Computed values

PBE+D3(BJ) predicts that WMoS3Se (P3m1) (-1% biaxial strain in the (0001) plane) has a unit-cell edge length a of 3.151 angstrom, a c of 12.30 angstrom, a crystallographic density D_x of 7.139 g/cc, an avg. NN distance r_NN of 2.420 angstrom, a smallest first-neighbour distance of tungsten of 2.399 angstrom and a maximum distance from W to its first-shell neighbors of 2.520 angstrom.
r²SCAN gives CuAl7 (C2/m) (under biaxial strain of -3.6% in the (001) plane) a unit-cell edge length a of 9.304 angstrom, a unit-cell parameter b of 5.386 angstrom, a c of 4.943 angstrom, a crystallographic density D_x of 3.574 g/cc, an avg. NN distance r_NN of 2.682 angstrom and a smallest first-neighbour distance of aluminum of 2.676 angstrom.
rev-vdW-DF2 gives Ge2BiSbTe5 (R3m) (pressure: 3 GPa) a unit-cell edge length a of 4.174 angstrom, a c of 52.02 angstrom, a crystallographic density D_x of 7.072 g/cc, an avg. NN distance r_NN of 2.940 angstrom, a smallest first-neighbour distance of germanium of 2.805 angstrom and a maximum distance from Ge to its first-shell neighbors of 2.812 angstrom.
PBE predicts that orthorhombic tridymite (silica) (C2221) (+1.2% uniaxial deformation along [100]) has a unit-cell edge length a of 5.109 angstrom, a unit-cell parameter b of 8.919 angstrom, a c of 8.416 angstrom, a crystallographic density D_x of 2.081 g/cc, an avg. NN distance r_NN of 1.620 angstrom and a smallest first-neighbour distance of silicon of 1.615 angstrom. In the lab, SiO2 (C2221) shows a = 5.034, b = 8.755, c = 8.212 Å (diffraction, on the paper's own axes). In the lab, unstrained SiO2 (α-tridymite, C2221) shows a density of 2.26 g/cm³.
PBE gives Pt3Cu (Pmmm) (-2.4% uniaxial deformation along [001]) a unit-cell edge length a of 2.773 angstrom, a unit-cell parameter b of 3.962 angstrom, a c of 5.352 angstrom, a crystallographic density D_x of 18.32 g/cc, an avg. NN distance r_NN of 2.653 angstrom and a smallest first-neighbour distance of platinum of 2.629 angstrom.
PBEsol gives TiSn3S4Te4 (R3m) a unit-cell edge length a of 7.819 angstrom, a c of 18.78 angstrom, a crystallographic density D_x of 5.224 g/cc, an avg. NN distance r_NN of 2.605 angstrom, a smallest first-neighbour distance of tin of 2.577 angstrom and a maximum distance from Sn to its first-shell neighbors of 2.623 angstrom.
PBEsol predicts that MnFePtNi (Pmmm) has a unit-cell edge length a of 3.639 angstrom, a unit-cell parameter b of 3.661 angstrom, a c of 3.680 angstrom, a crystallographic density D_x of 12.35 g/cc, an avg. NN distance r_NN of 2.581 angstrom and a smallest first-neighbour distance of platinum of 2.581 angstrom.
PBE gives a two-dimensional crystal of HfTaSe4 (+2% in-plane uniaxial strain perpendicular to the shortest lattice vector) a unit-cell edge length a of 3.605 angstrom, a unit-cell parameter b of 6.417 angstrom, an avg. NN distance r_NN of 2.636 angstrom, a thickness d from the bottommost to the topmost atom of 3.230 angstrom, a smallest first-neighbour distance of tantalum of 2.628 angstrom and a maximum distance from Ta to its first-shell neighbors of 2.631 angstrom.
PBE predicts that B2 CoFe has a unit-cell edge length a of 2.842 angstrom, a crystallographic density D_x of 8.307 g/cc, an avg. NN distance r_NN of 2.461 angstrom, a smallest first-neighbour distance of iron of 2.461 angstrom and a maximum distance from Fe to its first-shell neighbors of 2.461 angstrom. Experimentally, it has a = 2.857 Å (diffraction) and a density of 8.23 g/cm³ (wairauite, calculated from X-ray cell).
PBE predicts that Ta2O5 (Pmmn) (-1.5% biaxial strain in the (100) plane) has a unit-cell edge length a of 3.913 angstrom, a unit-cell parameter b of 12.93 angstrom, a c of 3.847 angstrom, a crystallographic density D_x of 7.541 g/cc, an avg. NN distance r_NN of 1.940 angstrom and a smallest first-neighbour distance of tantalum of 1.903 angstrom. Experimentally, unstrained Ta2O5 (α, orthorhombic (low)) has a density of 8.3 g/cm³.
PBE gives Sn2Si3CGe4 (R3m) a unit-cell edge length a of 3.965 angstrom, a c of 49.11 angstrom, a crystallographic density D_x of 4.651 g/cc, an avg. NN distance r_NN of 2.371 angstrom, a smallest first-neighbour distance of carbon of 2.208 angstrom and a maximum distance from C to its first-shell neighbors of 2.375 angstrom.
PBEsol gives CdFeO2 (P4/mmm) a unit-cell edge length a of 3.845 angstrom, a crystallographic density D_x of 7.264 g/cc, an avg. NN distance r_NN of 2.059 angstrom, a smallest first-neighbour distance of iron of 1.923 angstrom and a maximum distance from Fe to its first-shell neighbors of 1.923 angstrom.
rev-vdW-DF2 gives h-boron nitride (-1.6% uniaxial deformation along [11-20]) a unit-cell edge length a of 2.507 angstrom, a c of 6.542 angstrom, a crystallographic density D_x of 2.338 g/cc, an avg. NN distance r_NN of 1.436 angstrom, a smallest first-neighbour distance of boron of 1.436 angstrom and a maximum distance from B to its first-shell neighbors of 1.448 angstrom. Experiment gives unstrained BN (hexagonal, graphite-like (B12), P63/mmc) a = 2.51, c = 6.69 Å. Experiment gives unstrained BN (layered, graphite-like, P63/mmc) a density of 2.25 g/cm³.
PBE+U predicts that Y4MnO7 (C2/m) has a unit-cell edge length a of 12.66 angstrom, a unit-cell parameter b of 3.945 angstrom, a c of 8.976 angstrom and an angle between the a and c axes of the conventional cell of 133.0 deg.
PBEsol gives hexagonal cadmium sulfide a unit-cell edge length a of 4.130 angstrom, a c of 6.721 angstrom, a crystallographic density D_x of 4.833 g/cc, an avg. NN distance r_NN of 2.525 angstrom, a smallest first-neighbour distance of sulfur of 2.525 angstrom and a maximum distance from S to its first-shell neighbors of 2.530 angstrom. Measurements on it find a = 5.83 Å and a density of 4.82 g/cm³ (hexagonal, 298 K).
PBE gives ordered Ta0.25Nb0.75Co2 (R3m) (+0.8% uniaxial deformation along [0001]) a unit-cell edge length a of 4.742 angstrom, a c of 23.46 angstrom, a crystallographic density D_x of 10.15 g/cc, an avg. NN distance r_NN of 2.501 angstrom, a smallest first-neighbour distance of cobalt of 2.359 angstrom and a maximum distance from Co to its first-shell neighbors of 2.392 angstrom.
r²SCAN gives CuAg7O4 (R-3m) a unit-cell edge length a of 6.978 angstrom, a c of 14.62 angstrom, a crystallographic density D_x of 7.132 g/cc and an avg. NN distance r_NN of 2.005 angstrom.
PBE gives SrAl2Si2 (P-3m1) (under biaxial strain of +3% in the (0001) plane) a unit-cell edge length a of 4.333 angstrom, a c of 7.309 angstrom, a crystallographic density D_x of 2.763 g/cc, an avg. NN distance r_NN of 2.711 angstrom, a smallest first-neighbour distance of strontium of 3.216 angstrom and a maximum distance from Sr to its first-shell neighbors of 3.216 angstrom. In experiments on unstrained SrAl2Si2 (P-3m1), a = 4.183, c = 7.41 Å (single crystal, 90 K, single-crystal diffraction).
PBE gives Ba2CuCrF8 (Fmmm) a unit-cell edge length a of 8.640 angstrom, a unit-cell parameter b of 8.653 angstrom, a c of 11.19 angstrom, a crystallographic density D_x of 4.307 g/cc, an avg. NN distance r_NN of 2.075 angstrom and a smallest first-neighbour distance of fluorine of 1.937 angstrom.
PBE+U gives Rb3MnCo2F9 (P63/mmc) a unit-cell edge length a of 6.074 angstrom and a c of 14.88 angstrom.
PBE+D3(BJ) predicts that WSeTe (P63mc) has a unit-cell edge length a of 3.388 angstrom, a c of 13.23 angstrom, a crystallographic density D_x of 9.859 g/cc and an avg. NN distance r_NN of 2.604 angstrom.
PBE+U predicts that LiFeTiO4 (Imma) has a unit-cell edge length a of 5.961 angstrom, a unit-cell parameter b of 6.001 angstrom and a c of 8.484 angstrom.
PBE gives TaNbAsP (Imm2) a unit-cell edge length a of 3.390 angstrom, a unit-cell parameter b of 3.417 angstrom, a c of 11.61 angstrom, a crystallographic density D_x of 9.380 g/cc, an avg. NN distance r_NN of 2.564 angstrom and a smallest first-neighbour distance of tantalum of 2.534 angstrom.
rev-vdW-DF2 predicts that Mn2PI (P3m1) (remark: not the ground state) has a unit-cell edge length a of 4.015 angstrom, a c of 7.392 angstrom, a crystallographic density D_x of 4.310 g/cc and an avg. NN distance r_NN of 2.457 angstrom.
PBEsol gives LuGa3 (Pm-3m) a unit-cell edge length a of 4.144 angstrom, a crystallographic density D_x of 8.965 g/cc and an avg. NN distance r_NN of 2.930 angstrom. In the lab, LuGa3 (Pm-3m) shows a = 4.19 Å (cubic AuCu3-type, powder X-ray diffraction).
PBE predicts that YSc2GaN4 (P4/mmm) (under biaxial strain of -1.5% in the (001) plane) has a unit-cell edge length a of 3.243 angstrom, a c of 9.054 angstrom, a crystallographic density D_x of 5.312 g/cc, an avg. NN distance r_NN of 2.155 angstrom, a smallest first-neighbour distance of scandium of 2.109 angstrom and a maximum distance from Sc to its first-shell neighbors of 2.418 angstrom.
PBE predicts that TiVSi4 (Amm2) (+3% uniaxial deformation along [001]) has a unit-cell edge length a of 3.555 angstrom, a unit-cell parameter b of 3.471 angstrom, a c of 13.66 angstrom, a crystallographic density D_x of 4.161 g/cc, an avg. NN distance r_NN of 2.484 angstrom and a smallest first-neighbour distance of silicon of 2.402 angstrom.
PBE predicts that Ru2CoNiSi8 (P2/m) (pressure: 1.5 GPa) has a unit-cell edge length a of 6.583 angstrom, a unit-cell parameter b of 3.815 angstrom, a c of 7.026 angstrom, a crystallographic density D_x of 5.390 g/cc, an avg. NN distance r_NN of 2.330 angstrom and a smallest first-neighbour distance of silicon of 2.282 angstrom.
PBE+U predicts that Lu2CoSi4O12 (C2/m) has a unit-cell edge length a of 6.910 angstrom, a unit-cell parameter b of 14.41 angstrom, a c of 4.815 angstrom and an angle between the a and c axes of the conventional cell of 101.8 deg.
PBEsol gives ordered PbSe0.5Te0.5 (R-3m) (pressure: 0.5 GPa) a unit-cell edge length a of 4.416 angstrom, a c of 21.61 angstrom, a crystallographic density D_x of 8.478 g/cc, an avg. NN distance r_NN of 3.088 angstrom, a smallest first-neighbour distance of lead of 3.054 angstrom and a maximum distance from Pb to its first-shell neighbors of 3.192 angstrom.
PBEsol predicts that MnFe2Co (Cmmm) has a unit-cell edge length a of 2.763 angstrom, a unit-cell parameter b of 3.950 angstrom, a c of 7.932 angstrom, a crystallographic density D_x of 8.654 g/cc, an avg. NN distance r_NN of 2.410 angstrom and a smallest first-neighbour distance of iron of 2.410 angstrom.
PBEsol predicts that CsNaPb2I6 (P4/mmm) has a unit-cell edge length a of 6.240 angstrom, a c of 12.48 angstrom, a crystallographic density D_x of 4.549 g/cc and an avg. NN distance r_NN of 3.366 angstrom.